Calculated properties

lithium manganese tin sulfide LiMn2SnS6 in No. 162 by DFT (r2SCAN) -> crystal density 3.58 g/cm^3, cohesive energy 3.69 eV per atom, electronic density of states at the Fermi level N(EF) 0.388 per eV per atom
lithium magnesium telluride Li2Mg3Te4 in No. 215 by DD-RSH-CAM with spin-orbit coupling -> calculated lowest direct band-to-band transition energy minus band gap in DD-RSH-CAM 0.00 eV
vanadium rhenium chloride VReCl6 in No. 146 by r2SCAN+U -> largest site-resolved magnetic moment 2.40 Bohr magnetons, magnetic polarization J 0.00 T, energy of the lowest non-ferromagnetic order relative to the ferromagnetic state -42 meV per magnetic atom
potassium manganese fluoride K4Mn3F12 in No. 10 by r2SCAN+U (remark: the magnetic order is undecided) -> largest site-resolved magnetic moment 4.19 Bohr magnetons, magnetic polarization J 0.00 T, energy of the lowest non-ferromagnetic order relative to the ferromagnetic state -19 meV per magnetic atom
Li3Mn2GeAs in P4mm by DFT (r2SCAN) -> net spin moment 0.00 μB per atom
VMn2OF5 in No. 31 by r2SCAN+U -> formation energy -2.87 eV per atom
cerium silicide CeSi2 in No. 191 by DFT (r2SCAN) -> crystal density 5.40 g/cm^3, decomposition energy ΔEd (compound minus competing phases) -13 meV per atom, cohesive energy 5.11 eV per atom, electronic density of states at the Fermi level N(EF) 0.85 per eV per atom; vs experiment: CeSi2 (I41/amd): density 5.41 g/cm³
LaPtIn in P-62m by r2SCAN+rVV10 -> calculated band gap Eg 0.00 eV; vs experiment: band gap 0 eV (a metal, no gap)
PbSbO2I in No. 63 by r2SCAN+rVV10 -> incompressibility 51 GPa
calcium beryllium chloride CaBeCl4 in No. 88 by PBE0 -> net spin moment 0.00 μB per atom
cesium iron fluoride CsFeF4 in No. 123 by r2SCAN+U fit to orders, Monte Carlo -> antiferromagnetic ordering temperature T_N by total-energy mapping 201 K; vs experiment: CsFeF4 (P4/nmm): Néel temperature 160 K
OsOF3 in Cc by r2SCAN+rVV10 -> net spin moment 0.00 μB per atom
Lu2CI2 in No. 156 by r2SCAN+rVV10 -> crystal density 8.14 g/cm^3, decomposition energy ΔEd (compound minus competing phases) 60 meV per atom, cohesive energy 5.07 eV per atom
KCuHfS3 in Cmcm by DFT (r2SCAN) -> net spin moment 0.00 μB per atom
silver nickel fluoride Ag3Ni2F7 in No. 139 by r2SCAN+U -> formation energy -1.72 eV per atom
cesium manganese chloride CsMnCl3 in No. 166 by r2SCAN+rVV10 -> mean atomic volume 27.0 Å³/atom; vs experiment: volume 27.94 Å³/atom (diffraction)
potassium barium vanadium sulfide KBaVS4 in No. 11 by DFT (PBE) -> crystal density 2.84 g/cm^3, cohesive energy 4.32 eV per atom
lithium cobalt sulfide Li2CoS2 in No. 24 by DFT (r2SCAN) -> maximal altermagnetic spin-splitting energy 0.22 eV, mean altermagnetic band splitting 0.042 eV, altermagnetic (AM) stabilisation energy ΔE = min(E_non-AM) − min(EAM) 12.4 meV per magnetic atom
technetium bromide TcBr3 in No. 70 by r2SCAN+rVV10 -> formation energy -0.50 eV per atom
cesium barium zirconium fluoride CsBaZrF7 in No. 63 by DFT (r2SCAN) -> crystal density 4.00 g/cm^3, decomposition energy ΔEd (compound minus competing phases) 53 meV per atom, cohesive energy 5.38 eV per atom
copper niobium sulfide CuNbS3 in No. 62 by DFT (r2SCAN) -> mean atomic volume 21.3 Å³/atom
Sc2Rh3Ir3B in R3m by DFT (r2SCAN) -> crystal density 12.84 g/cm^3, cohesive energy 6.60 eV per atom, electronic density of states at the Fermi level N(EF) 0.46 per eV per atom
Ba3Hg2As4 in C2/m by DFT (PBE) -> calculated band gap Eg 0.00 eV
rubidium nickel chloride RbNiCl3 in No. 221 by DFT (r2SCAN) -> formation energy -1.53 eV per atom
iridium tantalum sulfide IrTa3S6 in No. 193, no spin by DFT (r2SCAN) -> mean atomic volume 17.2 Å³/atom
manganese niobium oxide MnNb2O6 in No. 162 by r2SCAN+U -> calculated Eg^dir 2.67 eV
lepidocrocite (FeO2H) in No. 63 by r2SCAN+U -> crystal density 4.20 g/cm^3, decomposition energy ΔEd (compound minus competing phases) 61 meV per atom; vs experiment: density 4 g/cm³ (lepidocrocite, specific gravity of mineral)
Ba-Pt compound BaPt in No. 225 by HSEsol -> formation energy -0.64 eV per atom
Pb2HgO2I2 in C2/m by DFT (r2SCAN) -> formation energy -0.89 eV per atom
Li-Rh compound Li7Rh in No. 187 by DFT (r2SCAN) -> crystal density 1.98 g/cm^3, decomposition energy ΔEd (compound minus competing phases) 44 meV per atom, cohesive energy 2.06 eV per atom, electronic density of states at the Fermi level N(EF) 0.32 per eV per atom
Cs4PtSn4 in P42/n by r2SCAN+rVV10 -> crystal density 5.35 g/cm^3, decomposition energy ΔEd (compound minus competing phases) 44 meV per atom, cohesive energy 2.98 eV per atom
o-P2O5 by DFT (r2SCAN) -> crystal density 2.66 g/cm^3, decomposition energy ΔEd (compound minus competing phases) 7 meV per atom, cohesive energy 5.11 eV per atom; vs experiment: density 2.737 g/cm³ (R (orthorhombic), 300 K, pycnometry); P4O10 (phase not stated): cohesive energy 6734.3 kJ/mol, or 4.9855 eV per atom (enthalpy of atomisation at 298 K)